{"formula": "ordered In0.5Al0.5N", "sg": "P-6m2, hexagonal", "case": "external pressure of 4 GPa", "xc": "DFT-r2SCAN", "calculated min. direct gap [eV]": 1.968, "measured": "In0.5Al0.5N (alloy, wurtzite, P63mc): optical gap 2.56 eV (film, sputtered on sapphire, degenerate n-type 10^20-10^21 cm-3, Burstein-Moss shifted)"}
{"formula": "SnPdAgAu", "sg": "P3m1, trigonal", "xc": "DFT-PBEsol", "density of states within about 0.2 eV of the Fermi energy [states/eV per atom]": 0.451}
{"formula": "NiPd3Ge2Si2", "sg": "Pm, monoclinic", "xc": "MACE-MPA-0 (machine-learned potential)", "heat of formation [eV per atom]": -0.5}
{"formula": "Al2YLaO6", "sg": "R32, rhombohedral", "case": "biaxial ε_∥ = -1.5%, (0001) plane", "xc": "HSE06@PBE", "calculated VBM–CBM gap [eV]": 6.5}
{"formula": "ordered Ge0.75Si0.25O2", "sg": "Cmmm, orthorhombic", "case": "biaxial ε_∥ = +1.5%, (001) plane", "xc": "DFT-r2SCAN", "longest Ge bond length in the first coordination shell [Å]": 1.952, "strain component in the direction normal to (001) [%]": -0.816}
{"formula": "ZrHfSeS3O2", "case": "atomically thin sheet", "xc": "DFT (LDA)", "remark": "doubtful", "EA [eV]": 4.4}
{"formula": "AlZrC2", "sg": "P4/mmm, tetragonal", "xc": "DFT-PBE", "V/N [Å^3/atom]": 12}
{"formula": "ordered Cd0.5Zn0.5O", "sg": "P3m1, trigonal", "xc": "PET-OMAD-S (machine-learned potential)", "V/N [Å^3/atom]": 14}
{"formula": "NbW", "sg": "R-3m", "xc": "DFT-PBE", "crystal density [g/cm³]": 13.56, "average nearest-neighbor distance [Å]": 2.800, "a-axis length [Å]": 9.143, "unit-cell parameter c [Å]": 5.616}
{"formula": "MoB", "sg": "I41/amd", "case": "+1% uniaxial strain along [110]", "xc": "DFT-PBEsol", "V/N [Å^3/atom]": 10, "measured": "unstrained MoB (I41/amd): volume 10.23 Å³/atom (diffraction)"}
{"formula": "TaMnSe2Te2", "sg": "P-6m2, hexagonal", "xc": "rVV10", "remark": "not the ground state", "net magnetic moment μ [μB per atom]": 0.5}
{"formula": "cubic perovskite ZrMgO3", "xc": "TPSS", "remark": "doubtful", "directional harmonic mean hole mass ⟨1/m_h*⟩⁻¹ [m₀]": 1.573}
{"formula": "Mo2Se3Te", "sg": "P3m1", "case": "-2.4% biaxial strain in the (0001) plane", "xc": "PBE+D3(BJ)", "a-axis length [Å]": 3.251, "unit-cell parameter c [Å]": 13.10, "crystal density [g/cm³]": 7.705, "average nearest-neighbor distance [Å]": 2.548, "shortest center-to-vertex distance in the Te coordination polyhedron [Å]": 2.696, "longest Te bond length in the first coordination shell [Å]": 2.696}
{"formula": "Ta3VO10", "sg": "Pm", "case": "on the lattice of Ta3NbO10", "xc": "PBE+U", "calculated VBM–CBM gap [eV]": 1.1}
{"formula": "Ti2Nb2CN3", "sg": "Cmmm, orthorhombic", "case": "-2.25% strain along the [001] axis, no transverse cell relaxation", "xc": "DFT-PBEsol", "average nearest-neighbor distance [Å]": 2.121, "shortest center-to-vertex distance in the N coordination polyhedron [Å]": 2.137, "longest N bond length in the first coordination shell [Å]": 2.229}
{"formula": "In3NPAs", "sg": "Cm, monoclinic", "case": "+0.8% axial strain in the [001] direction", "xc": "DFT-PBE", "a-axis length [Å]": 13.46, "b lattice parameter [Å]": 4.029, "unit-cell parameter c [Å]": 5.727, "crystal density [g/cm³]": 5.485, "average nearest-neighbor distance [Å]": 2.348, "shortest center-to-vertex distance in the P coordination polyhedron [Å]": 2.556}
{"formula": "Ni3PtSi4", "sg": "Amm2, orthorhombic", "xc": "DFT-PBE", "V/N [Å^3/atom]": 13}
{"formula": "HgK2O2", "sg": "I4/mmm, tetragonal", "case": "+1% axial strain in the [110] direction", "xc": "DFT-PBEsol", "frequency of the lowest Γ-point optical mode (negative values denote imaginary frequencies) [cm^-1]": 80.08, "ε_∞ (isotropic average)": 3.151, "long-wavelength refractive index n_∞ averaged over polarisation directions": 1.775}
{"formula": "GeSiO4", "sg": "P21", "case": "at 4 GPa", "xc": "DFT (LDA)", "remark": "doubtful", "directional harmonic mean hole mass ⟨1/m_h*⟩⁻¹ [m₀]": 3.000}
{"formula": "MoTiSi2", "sg": "Pmm2, orthorhombic", "xc": "PET-OMat-S (machine-learned potential)", "frequency of the lowest Γ-point optical mode (negative values denote imaginary frequencies) [cm^-1]": 179.4}
{"formula": "GaBa2SbO6", "sg": "P4/mmm, tetragonal", "case": "in the Ba2InSbO6 lattice", "xc": "DFT-r2SCAN", "remark": "doubtful", "density of states within about 0.2 eV of the Fermi energy [states/eV per atom]": 0.011}
{"formula": "FeNi2TeO6", "sg": "R3", "case": "+2% biaxial strain in the (0001) plane", "xc": "DFT-r2SCAN", "remark": "not the ground state; doubtful", "net magnetic moment μ [μB per atom]": 0.8}
{"formula": "AuHf2", "sg": "I4/mmm, tetragonal", "case": "in the Hf2Cu lattice", "xc": "DFT-r2SCAN", "calculated VBM–CBM gap [eV]": 0.0}
{"formula": "WZrLi2O6", "sg": "R3, rhombohedral", "xc": "DFT-PBE", "heat of formation [eV per atom]": -2.6}
{"formula": "MgZn3O4", "sg": "P-43m", "xc": "vdW-DF2", "directional harmonic mean hole mass ⟨1/m_h*⟩⁻¹ [m₀]": 0.653}
{"formula": "Ge2As2Te5", "sg": "P-3m1", "case": "at 6 GPa", "xc": "rev-vdW-DF2", "calculated VBM–CBM gap [eV]": 0.0}
{"formula": "AlB3Sb4", "sg": "C2/m, monoclinic", "xc": "rVV10", "crystal density [g/cm³]": 5.278, "average nearest-neighbor distance [Å]": 2.106, "a-axis length [Å]": 12.90, "b lattice parameter [Å]": 7.849, "unit-cell parameter c [Å]": 6.793, "conventional unit cell angle β [°]": 90.49}
{"formula": "MgHgS2", "sg": "R3m", "case": "-2.4% uniaxial strain along [11-20]", "xc": "DFT (LDA)", "frequency of the lowest Γ-point optical mode (negative values denote imaginary frequencies) [cm^-1]": 41.47}
{"formula": "Re3NbS6Se2", "sg": "P3m1, trigonal", "xc": "DFT (LDA)", "remark": "doubtful", "largest local spin magnetic moment μ_spin [Bohr magnetons]": 0.000}
{"formula": "AlInGa6N8", "sg": "P-42m, tetragonal", "case": "biaxial ε_∥ = -1%, (001) plane", "xc": "HSE06@PBE", "calculated min. direct gap [eV]": 2.803}
{"formula": "Ru2SrBaO6", "sg": "Imm2, orthorhombic", "case": "external pressure of 10 GPa", "xc": "DFT-PBEsol", "V/N [Å^3/atom]": 12}
{"formula": "Na2FeO4", "sg": "Cmcm", "case": "-2.4% biaxial strain in the (001) plane, other dimensions held", "xc": "DFT-PBE", "largest local spin magnetic moment μ_spin [Bohr magnetons]": 1.177, "energy difference ΔE with respect to the unstrained lattice [meV/atom]": 4.250, "average of the two in-plane principal stresses (tension taken as positive) [GPa]": -2.114}